Calculated properties

[r2SCAN meta-GGA] FeAs2 (space group Pnnm), (100) surface, 7.9 Å film: computed bandgap = 0.00 eV [observed: bulk FeAs2 (marcasite/loellingite type, Pnnm): band gap = 0.2 eV (300 to 550 K, thermal gap, from slope Eg/2kT, resistivity vs temperature)]
[GW (G0W0@PBE)] ordered Sn0.5Si0.5C (space group P-4m2, #115): computed bandgap = 1.67 eV
[HSE06@PBE] (100) GeSe2 surface (space group Fdd2, #43), 9.8-Å-thick slab: computed bandgap = 1.93 eV [observed: bulk GeSe2 (amorphous): optical gap = 2.1 eV (298 K)]
[PBE0@PBE] (100) ordered Cd0.8Hg0.2Te surface (space group I-4, #82), 5.1-Å-thick slab: computed bandgap = 3.06 eV [observed: bulk Cd0.8Hg0.2Te (alloy, F-43m): band gap = 1.05 eV (300 K, optical transmission)]